First-principles data

* InOCl, two-dimensional (2D) nanosheet: DFT (PBE) ionization energy 7.66 eV
* orthorhombic Rb2PbO3 [Cmcm]: DFT (PBE) lowest zone-centre optic mode frequency (negative when imaginary) -76.74 cm⁻¹
* tetragonal VSi5C6 [P-4m2]: r2SCAN meta-GGA calculated bandgap energy 0.00 eV
* AlIn3NSb3 [R3m]: DFT (PBEsol) E_f 0.05 eV/atom
* rhombohedral ScYO3 [R-3c], at a pressure of 10 GPa: PW91 calculated bandgap energy 3.51 eV [measured: ScYO3 (amorphous): band gap = 6.0 eV (film)]
* monoclinic B6N5As [Cm]: r2SCAN meta-GGA E_f -0.61 eV/atom
* trigonal YbMg2Sb2 [P-3m1], under biaxial strain of +1.5% in the (0001) plane: DFT (PBEsol) (remark: 4f levels left out) calculated minimum vertical band gap 1.058 eV
* orthorhombic TiW4 [Fmmm], under biaxial strain of -0.8% in the (001) plane: DFT (PBE) V/N 16.1 Å3/atom
* FeTa2O6 [P42/mnm], spins ferromagnetic: DFT (PBEsol) total magnetic moment per atom 0.44 μ_B/atom
* cubic Au6AsPO8 [P23], in the Ag6AsPO8 lattice: vdW-DF (remark: doubtful) density of electronic states g(E) within roughly 0.4 eV on either side of the Fermi level 0.278 states/eV per atom
* ScGaAlN3 [P3m1]: DFT (PBEsol) E_f -1.17 eV/atom
* cubic RuNiSi [F-43m]: PET-OMat-S (machine-learned potential) V/N 14.0 Å3/atom
* monoclinic PtNi7Ge2Si6 [Pm]: DFT (PBEsol) V/N 12.6 Å3/atom
* cubic ordered Al0.25Ga0.75P [P-43m], under biaxial strain of +1.5% in the (001) plane: PET-OMAD-S (machine-learned potential) (remark: without LO-TO splitting) highest phonon wavenumber at q = 0 (without LO–TO splitting) 412 cm⁻¹
* cubic CaFeO3: PW91 density of electronic states g(E) within roughly 0.2 eV on either side of the Fermi level 0.208 states/eV per atom, DOS spin polarization near E_F -29.67 %, maximum local spin moment 2.800 μ_B [measured: CaFeO3 (Pnma): ordered moment = 3.5 μB (for Fe, the larger of two Fe moments, in a spiral model, at 15 K, by neutron diffraction, on a powder)]
* PtPdSe2S2, two-dimensional (2D) nanosheet: GLLB-SC hole effective mass (harmonic mean over directions) 0.986 m₀
* rhombohedral ordered Zr0.5Ti0.5N [R-3m], under biaxial strain of +2% in the (0001) plane: DFT (PBEsol) density of electronic states g(E) within roughly 0.2 eV on either side of the Fermi level 0.396 states/eV per atom, strain energy per atom 11.93 meV/atom, average in-plane stress (tensile positive) 9.051 GPa
* BaSrTi2O6 [Cm], -0.5% uniaxial strain along [100]: PET-MAD-S 1.6 (machine-learned potential) V/N 12.4 Å3/atom
* layered hexagonal ScN: WC E_f -1.94 eV/atom [measured: ScN (Fm-3m): formation enthalpy = -68 kcal/mol (298 K)]
* zinc-blende GaAs [F-43m]: AM05 bulk modulus K 68 GPa [measured: bulk modulus = 75.4 GPa (single crystal, 298 K, from single-crystal elastic constants)]
* tetragonal HfNbSe4 [P-4m2]: MACE-MPA-0 (machine-learned potential) (remark: without LO-TO splitting) highest phonon wavenumber at q = 0 (without LO–TO splitting) 181 cm⁻¹
* rhombohedral AgBiPI [R3m]: MACE-MPA-0+D3(BJ) (machine-learned potential) bulk modulus K 42 GPa
* tetragonal Pb2InNbO6 [P4/mmm]: DFT (PBE) (remark: doubtful: it includes the strain energy of another functional's geometry) E_f -1.70 eV/atom
* ordered WS1.5Se0.5, two-dimensional (2D) nanosheet, +1.5% uniaxial strain along the shortest lattice vector: HSE06@PBE (remark: doubtful) ionization energy 5.54 eV